## SnS (P3m1), biaxially strained by -0.75% in the (0001) plane
r²SCAN+rVV10 results
cell length a: 3.725 Å
ρ_calc: 4.555 g/cm³
average nearest-neighbor distance ⟨dNN⟩: 2.609 Å
min. Sn–1NN distance: 2.609 Å
distance from tin to the furthest atom in its first coordination sphere: 2.609 Å
relative change in the (0001) interplanar spacing: 0.888 %
measured: unstrained SnS (GeS type, Pnma): density = 5.19 g/cm³ (X-ray density, X-ray diffraction)

## Sn₂Si₃C₄Ge (R3m), at 4.5 GPa
DFT (r2SCAN) results
cell length a: 3.381 Å
unit cell dimension c: 42.63 Å
ρ_calc: 5.220 g/cm³
average nearest-neighbor distance ⟨dNN⟩: 1.993 Å
min. Sn–1NN distance: 2.111 Å
distance from tin to the furthest atom in its first coordination sphere: 2.203 Å

## ε-InSe, uniaxial strain ε = +2.4% along [0001]
HSE06+D3 results
cell length a: 4.022 Å
unit cell dimension c: 17.52 Å
ρ_calc: 5.242 g/cm³
average nearest-neighbor distance ⟨dNN⟩: 2.640 Å
min. Se–1NN distance: 2.640 Å
distance from selenium to the furthest atom in its first coordination sphere: 2.640 Å
measured: unstrained InSe (P-6m2): a = 4.005, c = 16.64 Å (X-ray diffraction); unstrained InSe (phase not stated): density = 5.55 g/cm³

## NaSc₂BiO₆ (R3)
hybrid DFT (HSE06) results
cell length a: 5.468 Å
unit cell dimension c: 14.69 Å
ρ_calc: 5.472 g/cm³
average nearest-neighbor distance ⟨dNN⟩: 2.082 Å
min. Sc–1NN distance: 2.029 Å
distance from scandium to the furthest atom in its first coordination sphere: 2.247 Å

## InAl₄P₃As₂ (R3m), at 1.5 GPa
DFT (r2SCAN) results
cell length a: 3.965 Å
unit cell dimension c: 48.59 Å
ρ_calc: 3.504 g/cm³
average nearest-neighbor distance ⟨dNN⟩: 2.388 Å

## rutile GeO₂, uniaxial strain ε = +1.6% along [110]
DFT (r2SCAN) results
cell length a: 4.454 Å
unit cell dimension c: 2.863 Å
ρ_calc: 6.120 g/cm³
average nearest-neighbor distance ⟨dNN⟩: 1.880 Å
min. Ge–1NN distance: 1.875 Å
distance from germanium to the furthest atom in its first coordination sphere: 1.945 Å
measured: unstrained GeO2 (P42/mnm): a = 4.396 Å (298 K, X-ray powder diffraction); unstrained GeO2 (tetragonal, P42/mnm): density = 6.24 g/cm³

## SnCd3SSe3 (R3m), at 1 GPa
DFT (r2SCAN) results
cell length a: 4.021 Å
unit cell dimension c: 39.37 Å
ρ_calc: 6.552 g/cm³
average nearest-neighbor distance ⟨dNN⟩: 2.818 Å
min. S–1NN distance: 2.755 Å
distance from sulfur to the furthest atom in its first coordination sphere: 2.773 Å

## Cd₃Zn₃SeTe₅ (P3m1)
hybrid DFT (HSE06) results
cell length a: 4.430 Å
unit cell dimension c: 21.98 Å
ρ_calc: 5.559 g/cm³
average nearest-neighbor distance ⟨dNN⟩: 2.686 Å
min. Zn–1NN distance: 2.477 Å
distance from zinc to the furthest atom in its first coordination sphere: 2.700 Å

## SbInO₃ (R3c)
DFT-PBEsol results
cell length a: 5.888 Å
unit cell dimension c: 15.00 Å
ρ_calc: 6.295 g/cm³
average nearest-neighbor distance ⟨dNN⟩: 2.053 Å

## ZrAuIn (F4̄3m), biaxially strained by -0.75% in the (111) plane
DFT (r2SCAN) results
cell length a: 6.450 Å
ρ_calc: 9.978 g/cm³
average nearest-neighbor distance ⟨dNN⟩: 2.788 Å
min. In–1NN distance: 2.788 Å
distance from indium to the furthest atom in its first coordination sphere: 2.807 Å
relative change in the (111) interplanar spacing: 0.557 %

## ordered In₀.₅Ga₀.₅P (Cmmm)
DFT (r2SCAN) results
cell length a: 9.597 Å
unit-cell edge length b: 10.06 Å
unit cell dimension c: 4.007 Å
ρ_calc: 4.234 g/cm³
average nearest-neighbor distance ⟨dNN⟩: 2.414 Å
min. In–1NN distance: 2.509 Å

## Au₂Cu₂Sn (I4mm)
DFT (r2SCAN) results
cell length a: 3.407 Å
unit cell dimension c: 14.16 Å
ρ_calc: 12.93 g/cm³
average nearest-neighbor distance ⟨dNN⟩: 2.671 Å

## Sr₂Ni₂Si₅Ge (Amm2), at 2 GPa
DFT (r2SCAN) results
cell length a: 5.882 Å
unit-cell edge length b: 5.892 Å
unit cell dimension c: 9.804 Å
ρ_calc: 4.943 g/cm³
average nearest-neighbor distance ⟨dNN⟩: 2.474 Å
min. Si–1NN distance: 2.300 Å

## HfZrSi₂O₈ (I4̄), biaxially strained by +2.4% in the (001) plane
DFT (r2SCAN) results
cell length a: 4.843 Å
unit cell dimension c: 10.28 Å
ρ_calc: 6.253 g/cm³
average nearest-neighbor distance ⟨dNN⟩: 1.752 Å
min. Zr–1NN distance: 2.201 Å
distance from zirconium to the furthest atom in its first coordination sphere: 2.251 Å

## VAu₄ (C2/m)
DFT-PBEsol results
cell length a: 9.069 Å
unit-cell edge length b: 3.975 Å
unit cell dimension c: 6.407 Å
ρ_calc: 17.02 g/cm³
average nearest-neighbor distance ⟨dNN⟩: 2.798 Å
conventional unit cell angle β: 134.9 deg

## Sc₂GaAlN₄ (C2/m), at 8 GPa
DFT (r2SCAN) results
cell length a: 9.932 Å
unit-cell edge length b: 3.047 Å
unit cell dimension c: 5.278 Å
ρ_calc: 5.128 g/cm³
average nearest-neighbor distance ⟨dNN⟩: 2.104 Å
min. Ga–1NN distance: 2.121 Å

## WCoNiSi₃ (Pmm2)
DFT (r2SCAN) results
cell length a: 3.822 Å
unit-cell edge length b: 3.833 Å
unit cell dimension c: 5.559 Å
ρ_calc: 7.865 g/cm³
average nearest-neighbor distance ⟨dNN⟩: 2.343 Å
mean bond length at the Co site for 8-fold coordination: 2.353 Å

## SrSnSb₂O₈ (C2/m)
DFT (r2SCAN) results
remark: doubtful: two programs disagree under PBEsol
cell length a: 8.127 Å
conventional unit cell angle β: 93.55 deg

## MnSiO₃ (R3̄)
hybrid DFT (HSE06) results
cell length a: 4.780 Å
unit cell dimension c: 14.33 Å
ρ_calc: 4.604 g/cm³
average nearest-neighbor distance ⟨dNN⟩: 1.830 Å
min. O–1NN distance: 1.772 Å
distance from oxygen to the furthest atom in its first coordination sphere: 2.061 Å
measured: MnSiO3 (rhodonite, P-1): density = 3.7 g/cm³

## Li₂MgZnH₆ (R3), at 3 GPa
DFT (r2SCAN) results
cell length a: 4.758 Å
unit cell dimension c: 12.77 Å
ρ_calc: 2.181 g/cm³
average nearest-neighbor distance ⟨dNN⟩: 1.819 Å
min. Li–1NN distance: 1.851 Å
distance from lithium to the furthest atom in its first coordination sphere: 2.017 Å

## KCs₂F₃ (I4/mmm)
hybrid DFT (HSE06) results
remark: doubtful: two programs disagree under PBEsol
cell length a: 4.655 Å

## VHfTaC₃ (Imm2)
DFT (r2SCAN) results
cell length a: 3.134 Å
unit-cell edge length b: 4.450 Å
unit cell dimension c: 9.364 Å
ρ_calc: 11.35 g/cm³
average nearest-neighbor distance ⟨dNN⟩: 2.187 Å

## NiAs-type IrSn (P63/mmc)
DFT (r2SCAN) results
cell length a: 3.988 Å
unit cell dimension c: 5.635 Å
ρ_calc: 13.30 g/cm³
average nearest-neighbor distance ⟨dNN⟩: 2.699 Å
measured: a = 3.988, c = 5.567 Å (NiAs type, 298 K)

## AuAgSn₄ (P2/m)
DFT-PBEsol results
cell length a: 4.808 Å
unit-cell edge length b: 4.607 Å
unit cell dimension c: 6.737 Å
ρ_calc: 8.696 g/cm³
average nearest-neighbor distance ⟨dNN⟩: 2.873 Å
conventional unit cell angle β: 93.94 deg